Calculated properties

r2SCAN+D4 predicts that ZrCl2 [P63/mmc] has a volume of 22 Å³ per atom. As measured, ZrCl2 (R3m) has a volume of 21.33 Å³/atom (diffraction).

DFT-r2SCAN gives HfHg [P-3m1, #164] a magnetic moment per atom of 0.0 μ_B/atom.

DFT-PBEsol predicts that CuAlTe2 [I-42d] has a magnetic moment per atom of 0.0 μ_B/atom.

DFT-r2SCAN gives Cu4NiGa3Te8 [P-4, #81] a largest local moment of 1.04 μB, a μ0M of 0.00 T, a spin polarization ratio at the Fermi energy (absolute value) of 0.00 % and an energy by which FM order is favored over the best competing order of -29 meV per magnetic atom.

DFT-r2SCAN gives La3Sc2Al3O12 [Ia-3d, #230] (remark: with most of the surface rearranged) an average surface energy γ_avg of the Wulff particle of 1.60 J/m², a flatness of the Wulff polyhedron of 1, a degree of elongation of the equilibrium particle shape of 1, a sphericity Ψ of the equilibrium particle shape of 0.96 and an energy of formation of a 5 nm nanocrystal of -3.494 eV/atom.

DFT-r2SCAN gives Ta5C4N [I4/m, #87] a magnetic moment per atom of 0.0 μ_B/atom.

DFT-r2SCAN predicts that the (111) surface plane of MnN [F-43m, #216] has a specific surface energy of 1.2 J/m².

DFT-HSE06 gives LuGeO3 [P41212] a calculated band-gap energy of 4.9 eV.

DFT-r2SCAN predicts that CsBaLa32As30 [P422] has a crystallographic density Dx of 6.64 g/cm³, an E_compound − E_competing phases of 311 meV atom⁻¹, an energy of cohesion of 4.77 eV/atom and a total density of states (TDOS) at EF of 0.43 per eV per atom.

r2SCAN+D4 predicts that orthorhombic BiSbSe3 has a shear modulus of 14 GPa and a Young's modulus of 37 GPa.

DFT-r2SCAN predicts that Hf4GaSn2N2 [P63/mmc, #194] has a magnetic moment per atom of 0.0 μ_B/atom.

DFT-r2SCAN gives ordered Ta0.25Nb0.75N [P-6m2, #187] a Young's modulus of 573 GPa.

DFT-HSE06 predicts that Rb3CuZn2Mo4O16 [I-42d, #122] has a calculated band-gap energy of 3.3 eV.

DFT-HSE06 gives K3BiO3 [P213, #198] a calculated min. direct gap of 4.48 eV.

r2SCAN+rVV10 gives Sr3MgHfN4 [Pnna, #52] a ΔHf of -1.2 eV/atom.

DFT-HSE06 gives Pb15CrS32 [I4] (remark: the magnetic order is undecided) a magnetic moment per atom of 0.1 μ_B/atom.

DFT-r2SCAN predicts that the (21-30) surface plane of HfCo2 [P63/mmc, #194] has a specific surface energy of 2.5 J/m².

DFT-r2SCAN predicts that rutile-type OsO2 has a magnetic moment per atom of 0.0 μ_B/atom.

RPBE predicts that the (001) surface plane of Rh5CuIn6 [Pmmn, #59] has a RPBE ΔE_ads(*H) of -0.13 eV.

r2SCAN+rVV10 predicts that AgBeGaTe3 [Cm, #8] has a bulk elastic modulus of 52 GPa.

a search for surface states (r2SCAN) gives BaMgO2 [P3121, #152] (face: (1 0 0)) (remark: may differ on a face or cut of like energy) a calculated total extent of surface states into the band gap of 1.58 eV, a calculated intrusion of filled surface bands into the bulk gap of 0.59 eV and a calculated intrusion of empty surface bands into the bulk gap of 0.99 eV.

r2SCAN+rVV10 predicts that Sc3CNCl2 [R3m, #160] has a volume of 16 Å³ per atom.

DFT-r2SCAN gives Sc5SbSe4 [Immm, #71] a calculated band-gap energy of 0.0 eV.

derived from a search for surface states (r2SCAN+rVV10) gives Be4TeSe3 [Pmn21] (remark: may differ on a face or cut of like energy) a semi-local surface gap normalised to the bulk value, Eg,surf/Eg,bulk of 93 %.

DFT-r2SCAN predicts that BaLa3Ru7IrB8 [P-1] has a crystallographic density Dx of 8.33 g/cm³, an E_compound − E_competing phases of 23 meV atom⁻¹, an energy of cohesion of 6.28 eV/atom and a total density of states (TDOS) at EF of 0.38 per eV per atom.

DFT-r2SCAN predicts that RbIr4GaAl2Si [P4/nmm, #129] has a magnetic moment per atom of 0.0 μ_B/atom.

DFT-r2SCAN predicts that TaVN2 [P-6m2, #187] has a crystallographic density Dx of 11.10 g/cm³, an E_compound − E_competing phases of 70 meV atom⁻¹, an energy of cohesion of 6.84 eV/atom and a total density of states (TDOS) at EF of 0.05 per eV per atom.

DFT-PBEsol predicts that RhIr3GaGe3 [Pm, #6] has a ΔHf of -0.4 eV/atom.

DFT-r2SCAN predicts that interstitial hydrogen in CaYNi4 [R-3m, #166] has a binding energy of an extra hydrogen atom to the host lattice of 0.42 eV and an excess volume of the cell with one added H atom over the pristine cell of 4.3 Å3.

DFT-r2SCAN gives TiMoAl2Si2 [Pmma, #51] a shear modulus of 73 GPa and a Young's modulus of 188 GPa.

r2SCAN+U predicts that AgFeW2O8 [P2/c] has a largest local moment of 3.96 μB, a μ0M of 0.00 T and an energy by which FM order is favored over the best competing order of -1 meV per magnetic atom.

DFT-HSE06 gives Mg3In4N6 [P-3m1, #164] a calculated min. direct gap of 0.11 eV.